| formula | symmetry | system | theory | remark | result | experimental value |
|---|---|---|---|---|---|---|
| ordered Ba<sub>0.5</sub>Sr<sub>0.5</sub>F | R-3m | (0001) in-plane biaxial strain of -1.5% | BLYP | - | lowest ω<sub>opt</sub>(Γ) (< 0 if imaginary) 65.18 cm-1 | - |
| antifluorite potassium telluride | - | +4.5% [001] uniaxial strain | DFT (LDA) | - | average volume per atom 42 Å³ per atom | unstrained K2Te (Fm-3m): volume = 45.15 Å³/atom (diffraction) |
| Al<sub>4</sub>GaN<sub>4</sub>P | P1 | - | DFT (LDA) | doubtful: it includes the strain energy of another functional's geometry | ΔH<sub>mix</sub> relative to GaAl<sub>4</sub>P<sub>5</sub> (I-4) and GaAl<sub>4</sub>N<sub>5</sub> (I-4) 131.5 meV per atom | - |
| CuPt<sub>3</sub>Ti<sub>4</sub> | Pmmm | - | DFT (PBEsol) | - | DOS within ~0.2 eV of E<sub>F</sub> 1.044 states/eV per atom; modulus of rigidity (Hill average) 70.74 GPa; Young's modulus (Voigt–Reuss–Hill average) 189.3 GPa; isotropic Poisson ratio (VRH) 0.338; longitudinal wave velocity of the polycrystalline aggregate 4.930 km s⁻¹; transverse wave speed c<sub>T</sub> in a polycrystalline solid 2.437 km s⁻¹ | - |
| wurtzite cadmium selenide | - | - | DFT (PBEsol) | - | average volume per atom 28 Å³ per atom | volume = 28.05 Å³/atom (diffraction) |
| RuTi<sub>2</sub>Zn | P4/mmm | - | PET-OMat-S (machine-learned potential) | - | lowest ω<sub>opt</sub>(Γ) (< 0 if imaginary) 150.0 cm-1 | - |
| Ni<sub>3</sub>W | P6<sub>3</sub>/mmc | - | DFT (LDA) | - | DOS within ~0.2 eV of E<sub>F</sub> 0.962 states/eV per atom | - |
| Ca3Al2Te6 | R3 | - | DFT (r2SCAN) | - | average volume per atom 38 Å³ per atom | - |
| HfO<sub>4</sub>Zn<sub>2</sub> | C2/m | - | DFT (PBEsol) | - | B<sub>0</sub> 107 GPa | - |
| Na<sub>2</sub>S<sub>2</sub>Se<sub>2</sub>SnZn | C2 | - | AM05+U | doubtful: it includes the strain energy of another functional's geometry | ΔH<sub>mix</sub> relative to Na<sub>2</sub>ZnSnS<sub>4</sub> (I-42m) and Na<sub>2</sub>ZnSnSe<sub>4</sub> (I-42m) 2.466 meV per atom | - |
| Al<sub>2</sub>Se<sub>4</sub>Te | I4/m | -1% [110] uniaxial strain | DD-RSH-CAM | - | theoretical E<sub>g</sub> (direct) 2.753 eV | - |
| MgHf2C | R3m | - | MACE-MPA-0 (machine-learned potential) | without LO-TO splitting | highest phonon wavenumber at q = 0 (without LO–TO splitting) 419 cm-1 | - |
| CaGa<sub>6</sub>Ni | P4/mmm | - | hybrid DFT (HSE06) | doubtful: it includes the strain energy of another functional's geometry | formation energy from the elements -0.4 eV atom⁻¹ | - |
| strontium peroxide (SrO<sub>2</sub>) | Immm | constrained to the CaO<sub>2</sub> lattice | hybrid DFT (HSE06) | - | theoretical E<sub>g</sub> (direct) 4.427 eV | - |
| Cu<sub>2</sub>Fr<sub>2</sub>Te<sub>4</sub>Ti | C222 | - | PET-MAD-S 1.6+D3(BJ) (machine-learned potential) | - | average volume per atom 33 Å³ per atom | - |
| GeIr | Pnma | - | DFT (r2SCAN) | - | ρ 14.05 g/cm³; mean nearest-neighbour distance 2.478 Å; unit-cell parameter a 5.563 Å; unit-cell parameter b 3.587 Å; unit-cell parameter c 6.273 Å; mean separation ⟨d⟩ between iridium and its 6 closest neighbors 2.534 Å | a = 5.611, b = 3.49, c = 6.281 Å (diffraction, on the paper's own axes) |